| formula | space group | case | method | result | measured |
|---|---|---|---|---|---|
| Bi3TaO8 | P-1 | (-111) surface | r2SCAN meta-GGA | surface energy 0.61 J/m² | - |
| Zn3ZrO5 | Cmcm, no. 63 | - | r2SCAN meta-GGA | theoretical least direct gap 2.60 eV | - |
| LiPdH3 | Pm-3m | - | r2SCAN meta-GGA | density 4.58 g/cm³; energy above competing phases 11 meV/atom; cohesive energy 2.84 eV/atom; states at Fermi level 0.11 per eV per atom | - |
| Mg3VO4 | R-3m | - | r2SCAN+U | density 4.12 g/cm³; energy above competing phases 0 meV/atom | - |
| BaZnTi2N4 | Ama2, no. 40 | - | r2SCAN+rVV10 | volume 16.5 Å³ per atom | - |
| Hf3SbAs2 | P63/mmc | - | r2SCAN meta-GGA | density 10.63 g/cm³; energy above competing phases 65 meV/atom; cohesive energy 5.49 eV/atom; states at Fermi level 0.49 per eV per atom | - |
| MgRu2O5 | C2/c, no. 15 | - | r2SCAN meta-GGA | formation energy -1.52 eV per atom | - |
| CoO(OH) | R3m, no. 160 | spin-unpolarized | r2SCAN+U | density 4.96 g/cm³ | CoO(OH) (NaHF2 type, R-3m): density 4.92 g/cm³ (X-ray density, X-ray powder diffraction) |
| In3SbS4 | Pnma | - | r2SCAN+rVV10 | theoretical band gap 1.52 eV | - |
| BaTiS3 | Cc, no. 9 | gap: own, wavelength: 589, thickness: 500 | r2SCAN with independent particles and r2SCANh's gap | spread of the onset of absorption between polarisations 0.15 eV; absorption coefficient at 589 nm 18.98 per μm; limiting solar efficiency of a film 500 nm thick 23.0 %; electronic permittivity by independent particles 7.95 | - |
| Ag2InI5 | C2, no. 5 | - | a learned potential, on a structure that the potential relaxed and DFT didn't | volume by a learned potential, on a structure that it relaxed and DFT didn't 37.09 Å³ per atom; formation energy by a learned potential, on a structure that it relaxed and DFT didn't -0.436 eV per atom; energy above rivals by a learned potential, on a structure that it relaxed and DFT didn't 32 meV per atom | - |
| ZrNH | Pnma, no. 62 | - | r2SCAN meta-GGA | formation energy -1.32 eV per atom | - |
| FeN | P63/mmc, no. 194 | - | r2SCAN meta-GGA | volume 10.8 Å³ per atom | FeN (F-43m): volume 9.99 Å³/atom (diffraction) |
| Mg3SbP | R3c | - | r2SCAN meta-GGA | bulk modulus 48 GPa | - |
| Cu3Au-type ZrPt3 | - | - | r2SCAN meta-GGA | density 17.27 g/cm³; energy above competing phases 14 meV/atom; cohesive energy 6.79 eV/atom; states at Fermi level 0.11 per eV per atom | - |
| BiSiTe3 | R-3, no. 148 | - | r2SCAN+rVV10 | bulk modulus 23 GPa | - |
| YInW2N6 | Pmmm, no. 47 | - | r2SCAN meta-GGA | density 7.33 g/cm³; energy above competing phases 262 meV/atom; cohesive energy 5.63 eV/atom; states at Fermi level 0.14 per eV per atom | - |
| TcMn2Fe | Pmmm, no. 47 | - | r2SCAN meta-GGA | density 8.10 g/cm³; energy above competing phases 83 meV/atom; cohesive energy 4.28 eV/atom; states at Fermi level 0.80 per eV per atom | - |
| Li12Hf5Ni2Cu25 | Amm2, no. 38 | - | r2SCAN meta-GGA | formation energy -0.08 eV per atom | - |
| MnSbO(BO3) | Pnma, no. 62 | - | r2SCAN+U | largest atomic moment 4.19 μB; magnetisation 0.00 T; lead of parallel spins over the best other order -31 meV per magnetic atom | - |
| Y2Zr2O7 | Pm, no. 6 | - | r2SCAN meta-GGA | density 5.47 g/cm³; cohesive energy 7.36 eV/atom | - |
| Ge2S3F2 | C2221, no. 20 | - | r2SCAN+rVV10 | density 3.48 g/cm³; energy above competing phases 12 meV/atom; cohesive energy 3.90 eV/atom | - |
| MgWMo2Se6 | Cmcm, no. 63 | - | r2SCAN+rVV10 | largest atomic moment 1.76 μB; magnetisation 0.00 T; lead of parallel spins over the best other order -211 meV per magnetic atom | - |
| Mn3CP | Cmcm, no. 63 | - | r2SCAN+rVV10 | largest atomic moment 2.53 μB; magnetisation 0.00 T; size of the spin polarisation at Fermi level 0.00 %; lead of parallel spins over the best other order -12.9 meV per magnetic atom | - |
| cinnabar-type HgTe | - | - | r2SCAN+rVV10 | density 8.84 g/cm³; cohesive energy 1.78 eV/atom | HgTe (F-43m): cohesive energy 1.64 eV per atom; HgTe (coloradoite, F-43m): density 8.09 g/cm³ (calculated from X-ray cell) |
| GaRhF6 | P21/c, no. 14 | - | r2SCAN meta-GGA | formation energy -2.35 eV per atom | - |
| LiPt2Al | I4/mmm | - | r2SCAN meta-GGA | shear modulus 82 GPa; Young's modulus 212 GPa | - |
| Ag3NiNbO5 | P1, no. 1 | - | r2SCAN+U | density 6.89 g/cm³; energy above competing phases 27 meV/atom | - |
| GeSe2S | Cc | (100) surface | r2SCAN meta-GGA | surface energy 0.34 J/m² | - |
| Fe8GaGe | P4/m, no. 83 | - | r2SCAN meta-GGA | formation energy -0.02 eV per atom | - |
| CoCl2 | I-42d, no. 122 | - | r2SCAN+U+rVV10 | magnetic moment 0.00 μB per atom | - |
| Cu3RuO5 | P-1, no. 2 | - | r2SCAN meta-GGA | formation energy -0.82 eV per atom | - |